DFT results

Crystal; Space group; System; Theory; Remark; Result; observed
PbSb2O6-type SrSb2O6; P-31m; neutral Sr interstitial, 27-atom cell; HSE06@PBE; -; "calculated widest gap near the Fermi level 2.466 eV; calculated gap between filled and empty levels 2.234 eV"; undoped SrSb2O6 (P-31m): band gap 5.0 eV (powder, optical)
cubic CdF2; -; -; PBE+D3; -; "calculated widest gap near the Fermi level 2.956 eV; calculated gap between filled and empty levels 2.956 eV"; band gap 7.8 eV (an indirect gap, at an unstated temperature)
K2BrCl; P4/mmm; neutral Br vacancy, 32-atom cell; HSE06@PBE; -; "calculated widest gap near the Fermi level 4.338 eV; calculated gap between filled and empty levels 0.684 eV; net spin moment of the cell 0.998 μB; largest spin moment on one atom 0.010 μB"; -
Li2ZnCl4; #141; Te at the Cl position, sublattice concentration 1/16; PBE0; doubtful; "calculated widest gap near the Fermi level 2.442 eV; net spin moment of the cell 1 μB; largest spin moment on one atom 0.495 μB"; -
willemite-II Si3N4; -; -; PBE0@PBE; -; "calculated widest gap near the Fermi level 6.223 eV; calculated gap between filled and empty levels 6.223 eV"; Si3N4 (amorphous): band gap 5.0 eV (298 K)
Zn2SiO4; #122; neutral interstitial Li atom, cell size N_atoms = 28; HSEsol; -; "calculated widest gap near the Fermi level 4.105 eV; calculated gap between filled and empty levels 0.000 eV"; undoped Zn2SiO4 (willemite, R-3): band gap 5.4 eV
Sn2AsPCl2; #6; S at the As position, 12.5% S doping; DFT (LDA); -; "calculated widest gap near the Fermi level 1.241 eV; calculated gap between filled and empty levels 0.000 eV"; -
ordered YSc2.5In0.5N4; #21; Ti at the Sc position (site 2 of 4), 20% Ti doping; DFT-PBEsol; -; "calculated widest gap near the Fermi level 0.268 eV; calculated gap between filled and empty levels 0.000 eV"; -
LaYNb2O8; #5; neutral interstitial Li atom, cell size N_atoms = 24; LAK; -; "calculated widest gap near the Fermi level 3.673 eV; calculated gap between filled and empty levels 0.000 eV"; -
InGa3Se4; P3m1; neutral Se vacancy (site 4 of 4), 32-atom cell; rev-vdW-DF2; -; "calculated widest gap near the Fermi level 0.350 eV; calculated gap between filled and empty levels 0.218 eV"; -
antifluorite Mg2Ge; Fm-3m; Cu substituting for Mg, 1 in 32; WC; -; "calculated widest gap near the Fermi level 0.299 eV; calculated gap between filled and empty levels 0.000 eV"; undoped Mg2Ge (Fm-3m): band gap 0.74 eV (extrapolated to 0 K)
Zn3S2Se; #156; -; DFT (LDA); -; "calculated widest gap near the Fermi level 1.355 eV; calculated gap between filled and empty levels 1.355 eV"; -
SnSi5C6; #156; -; r²SCANh; -; "calculated widest gap near the Fermi level 1.822 eV; calculated gap between filled and empty levels 1.822 eV"; -
Sb2Te3; -; P at the Te position (3-fold site) in a sheet, 16.7% P doping; AM05; -; "calculated widest gap near the Fermi level 0.778 eV; calculated gap between filled and empty levels 0.000 eV"; -
ordered In0.5Al0.5P0.5As0.5; #160; neutral antisite As on the In sublattice, cell size N_atoms = 28; HSE06@PBE; -; "calculated widest gap near the Fermi level 0.986 eV; calculated gap between filled and empty levels 0.986 eV"; -
GaAl5P3As3; P1; -; HSE06@PBE; -; "calculated widest gap near the Fermi level 2.121 eV; calculated gap between filled and empty levels 2.121 eV"; -